Compound, Symmetry, System, experiment, Method, Remark, Result
rhombohedral ordered Ga0.5Al0.5P, No. 160, ε_biax = +4.5% in the (0001) plane, -, GFN1-xTB (tight binding), -, strain energy 38.03 meV atom⁻¹; average in-plane stress (tensile positive) 5.696 GPa
trigonal ordered Cd0.25Hg0.75S0.5Se0.5, No. 156, -, -, Stillinger-Weber (force field), -, stiffness matrix element C44 21.75 GPa
tetragonal ordered Na0.4Li0.6F, No. 139, ε_biax = +3% in the (001) plane, -, LDA (VWN), -, computed bandgap energy 6.37 eV
monoclinic In2ScYN4, No. 10, +1% uniaxial deformation along [100], -, DFT (PBEsol), -, first-shell Y bond distance (max.) 2.354 Å; mean ε_trans -0.258 %
orthorhombic WMoO5, No. 38, -, -, PW91, doubtful: it includes the strain energy of another functional's geometry, E_f -2.15 eV atom⁻¹
orthorhombic ZrTeO4, No. 65, -, -, LDA (VWN), -, electron band mass 0.43 m_0
Ti4C3, R3m, -, -, DFT (PBEsol), -, density of states within about 0.2 eV of the Fermi energy 0.392 states/eV per atom
monoclinic Y2GeO5, No. 15, ε_biax = +1.2% in the (100) plane, -, mBJ, -, computed bandgap energy 6.46 eV
monoclinic ordered Zr0.5Ti0.5O2, No. 11, -, "Zr0.5Ti0.5O2 (alloy, Pbcn): band gap = 3.65 eV (diffuse reflectance at room temperature)", PBE0, -, computed bandgap energy 5.16 eV
zinc-blende TiN, -, -, "TiN (Fm-3m): shear modulus = 173 GPa (Brillouin scattering), Young's modulus = 350 GPa", DFT (PBEsol), -, density of states within about 0.2 eV of the Fermi energy 0.430 states/eV per atom; ⟨v_F⟩ 5.109 10⁵ m/s; polycrystalline shear modulus in the Voigt-Reuss-Hill approximation 85.09 GPa; aggregate Young's modulus Y (VRH) 225.6 GPa; relative energy (rocksalt phase = 0) 380.8 meV atom⁻¹
orthorhombic Hf2ZrPb3O9, No. 65, -, -, PBE+U, -, computed bandgap energy 2.44 eV
trigonal FeLiK2F6, No. 164, -, -, AM05, -, largest single-site spin moment (m_max) 4.106 μ_B
cubic NaF, No. 225, in the unit cell of AgF, "unstrained NaF (NaCl structure, Fm-3m): band gap = 11.6 eV", DFT (PBEsol), -, computed bandgap energy 5.39 eV
trigonal ordered ZnS0.625Se0.375, No. 156, -, -, PET-MAD-S 1.6 (machine-learned potential), -, lowest q = 0 optical phonon frequency ν_opt (minus sign if imaginary) 28.90 cm-1
orthorhombic In2B2N3Sb, No. 38, -, -, DFT (LDA), doubtful: it includes the strain energy of another functional's geometry, E_f 0.17 eV atom⁻¹
Zr2TaNb2N5, Imm2, "+3% uniaxial strain along [100], other dimensions held", -, DFT (PBE), -, density of states within about 0.2 eV of the Fermi energy 0.395 states/eV per atom; σ_uniaxial (tensile > 0) 12.81 GPa
Tb5Pr4Fe4Hg5, P4/mmm, -, -, DFT (PBE), -, average volume per atom 24.7 A^3/atom
GeC, P-6m2, -, -, rSCAN, doubtful: it includes the strain energy of another functional's geometry, relative energy vs. the Pm polymorph 879.4 meV atom⁻¹
orthorhombic ScGdO3, No. 62, ε_biax = +1% in the (001) plane, unstrained ScGdO3 (Pnma): volume = 12.47 Å³/atom (diffraction), MACE-MPA-0+D3(BJ) (machine-learned potential), -, average volume per atom 12.6 A^3/atom
monoclinic Al5Ni, No. 12, ε_biax = +1.5% in the (001) plane, -, DFT (PBEsol), -, density of states within about 0.2 eV of the Fermi energy 0.387 states/eV per atom; average in-plane stress (tensile positive) 2.579 GPa
hexagonal SiO2, No. 180, +0.5% uniaxial deformation along [0001], -, PBE+D3, doubtful, hole effective mass (harmonic mean over directions) 2.609 m_0
tetragonal NbNO, No. 109, under 8 GPa pressure, -, RPBE, -, electron band mass 0.36 m_0
tetragonal ordered Hf0.5Zr0.25Ti0.25Se2, No. 111, -, -, DFT (PBEsol), -, density 6.943 g/cm^3; mean nearest-neighbor separation 2.584 Å; a-axis lattice constant 6.434 Å; lattice constant c 6.516 Å; average distance from the Se site to the atoms in its nearest-neighbour shell 2.628 Å
rhombohedral ordered Sc0.5Ga0.5N, No. 166, -, -, PET-OMat-S (machine-learned potential), -, average volume per atom 10.7 A^3/atom